Simulation summary

Formula & Space group & System & Method & Remark & Result & measured \\
\hline
AlB2-type TaB$_{2}$ & - & - & MS2 & - & volume 9.0 Å³ per atom & volume = 8.93 Å³/atom (diffraction) \\
Mg$_{3}$HfTi$_{2}$Cu$_{6}$ & Cmmm, #65 & - & r²SCAN & - & calculated band gap 0.00 eV & - \\
RuFe$_{3}$Zn$_{4}$ & P4/mmm, #123 & - & vdW-DF2 & - & energy of formation 0.13 eV per atom & - \\
ScBiS$_{3}$ & R3c, #161 & -2% biaxial strain in the (0001) plane & r²SCAN & doubtful: two programs disagree under PBEsol & hole mass (harmonic mean over directions) 0.981 m_e & - \\
PtPdSi & F-43m, #216 & - & vdW-DF3-opt1 & doubtful: it includes the strain energy of another functional's geometry & energy relative to the Pnma structure 49.57 meV/atom & - \\
HfNiAl & P-62m, #189 & - & r²SCAN & - & calculated band gap 0.00 eV & - \\
CoPt$_{7}$ & I4/mmm, #139 & +1.6% biaxial strain in the (001) plane & SevenNet-0 (machine-learned potential) & - & energy relative to the unstrained cell 2.979 meV/atom; mean in-plane stress, positive in tension 1.802 GPa & - \\
W5Ni & Cmmm & - & HSE06 & - & volume 15.0 Å³ per atom & - \\
ZrRh$_{6}$Ga & P4/mmm, #123 & - & r²SCAN & - & energy of formation -0.53 eV per atom & - \\
SiH$_{3}$F & P2$_{1}$/c, #14 & +0.75% shear strain between [001] and [010] & r²SCAN+D3(BJ) & doubtful: the differences between the cells may be largely numerical noise or rounding & calculated smallest direct gap 6.633 eV & - \\
Cu$_{3}$TaS$_{3}$Te & R3m, #160 & - & MACE-MPA-0 (machine-learned potential) & without LO-TO splitting & top optical phonon 395 cm⁻¹ & - \\
Mg$_{2}$ScPd$_{9}$ & R-3m, #166 & at 16 GPa & r²SCAN & - & change in volume -8.633 % & - \\
Lu2CS & R-3m & - & PBEsol & - & density of states within about 0.2 eV of the Fermi level 0.086 states/eV per atom & - \\
C$_{4}$H$_{11}$NO$_{2}$Te & Pmn2$_{1}$, #31 & at 3 GPa & PET-OMAD-S+D3(BJ) (machine-learned potential) & - & volume 7.6 Å³ per atom & - \\
Ta$_{5}$Nb$_{3}$N$_{8}$ & Amm2, #38 & - & WC & - & energy of formation -1.50 eV per atom & - \\
C$_{4}$H$_{5}$N$_{3}$O$_{2}$ & P1, #1 & at 1 GPa & r²SCAN+D3(BJ) & - & lattice constant a 3.815 Å; lattice constant b 5.561 Å; lattice constant c 5.982 Å; density 1.720 g/cm³; mean distance to the nearest neighbour 1.170 Å; shortest distance from N to its first shell of neighbours 1.231 Å & C4H5N3O2 (P1): a = 3.898, b = 5.723, c = 6.267 Å (single crystal, 104.8 K, single-crystal X-ray diffraction, on the paper's own axes) \\
Ti3SiB & Cmcm & at 6 GPa & r²SCAN & - & lattice constant a 3.332 Å; lattice constant b 9.823 Å; lattice constant c 8.339 Å; density 4.441 g/cm³; mean distance to the nearest neighbour 2.253 Å; shortest distance from B to its first shell of neighbours 2.154 Å & - \\
Ti$_{3}$Co$_{5}$ & Cmmm, #65 & +1% uniaxial strain along [001] & MACE-MPA-0 (machine-learned potential) & - & volume 12.4 Å³ per atom & - \\
Br$_{4}$H$_{2}$LuSc & #189 & - & rev-vdW-DF2 & - & energy relative to the P-6m2 order -1.715 meV/atom & - \\
Fe & Fm-3m, #225 & +3.6% shear strain between [001] and [110] & PBEsol+SOC & - & net moment 0.41 μB per atom & unstrained Fe (phase not stated): saturation moment per atom = 2.2 μB (300 K, bulk value) \\
CaSnO3 & R-3 & -1.5% biaxial strain in the (0001) plane & TPSSh & - & calculated smallest direct gap 4.729 eV & - \\
Hf$_{2}$TiSe$_{6}$ & C2/m, #12 & -1% uniaxial strain along [010] & HSE06+D3 & - & lattice constant a 14.12 Å; lattice constant b 3.639 Å; lattice constant c 8.937 Å; density 6.672 g/cm³; mean distance to the nearest neighbour 2.597 Å; shortest distance from Se to its first shell of neighbours 2.559 Å & - \\
Sr$_{2}$Au$_{2}$InGa$_{5}$ & C2, #5 & - & PET-OMat-S (machine-learned potential) & - & shear modulus (Hill average) 21.41 GPa; Young's modulus (Hill average) 56.58 GPa; Poisson's ratio (Hill average) 0.322; longitudinal speed of sound in a polycrystal 3.296 km/s; transverse speed of sound in a polycrystal 1.690 km/s; elastic Debye temperature 198.5 K & - \\
Ti$_{5}$Zn$_{2}$Al & I4/mmm, #139 & - & BEEF-vdW & - & volume 16.2 Å³ per atom & - \\